PBEsol predicts that CoRu₄V₅ (P4/mmm) (biaxial ε_∥ = -2.25%, (001) plane) has a volume of 13 Å³ per atom.
PBEsol predicts that SnNiAu (P-62m) (biaxial ε_∥ = +1.6%, (11-20) plane) has a volume of 17 Å³ per atom.
HSE06 gives TaTi4W5 (P4/mmm) a volume of 16 Å³ per atom.
PBE+U predicts that CrTiSr₂O₆ (P1) has a volume of 12 Å³ per atom.
r2SCAN predicts that SnPt₈ (I4/mmm) has a volume of 16 Å³ per atom.
r2SCAN gives La₃MgO (Pmmm) a volume of 28 Å³ per atom.
PBEsol predicts that Pt₃V (Pm-3m) (biaxial ε_∥ = +2%, (001) plane) has a volume of 15 Å³ per atom. When unstrained Pt3V (Pm-3m) is measured, the volume is 14.59 Å³/atom (diffraction).
r2SCAN gives MgZnSe2 (Pmc21) a volume of 24 Å³ per atom.
HSE06 gives BeSiAs2 (Amm2) a volume of 19 Å³ per atom.
SevenNet-0+D3(BJ) (machine-learned potential) predicts that Bi₃Se₃O₂ (I4/mmm) has a volume of 22 Å³ per atom.
r2SCAN gives Fe12Mn3Ni (Pm-3m) a volume of 12 Å³ per atom.
LDA predicts that Rb2PdH6 (Fm-3m) has a volume of 16 Å³ per atom.
r2SCAN predicts that In₂TeSe (Fmmm) (biaxial ε_∥ = -2.25%, (010) plane) has a volume of 30 Å³ per atom.
r2SCAN+D3(BJ) predicts that KCl₂ (Fm-3m) has a volume of 31 Å³ per atom.
r2SCAN gives PtHf₃ (Cmcm) a volume of 21 Å³ per atom.
PBEsol gives AlGa₂B₂As₅ (R3m) (R3m site ordering, fraction of unlike pairs = 40%) a volume of 19 Å³ per atom.
PBEsol predicts that Pd₈Pt₂Mn (C2/m) (nonmagnetic calculation) has a volume of 14 Å³ per atom.
PBEsol gives MgAgCaSr (P-1) a volume of 30 Å³ per atom.
PBEsol gives Y2TiAu6 (P6/mmm) a volume of 19 Å³ per atom.
r2SCAN-L predicts that Hf2TaB6 (P6/mmm) has a volume of 10 Å³ per atom.
rVV10 predicts that C₁₁H₂₄Cl₆In₂Te₂ (P-1) has a volume of 13 Å³ per atom.
r2SCAN predicts that Pt₂RuTi₃Si₃ (P3m1) has a volume of 17 Å³ per atom.
r2SCAN gives YLaGeN₂O₂ (P3m1) a volume of 17 Å³ per atom.
MACE-MPA-0 (machine-learned potential) predicts that BaRhBiO6 (P-31m) has a volume of 17 Å³ per atom.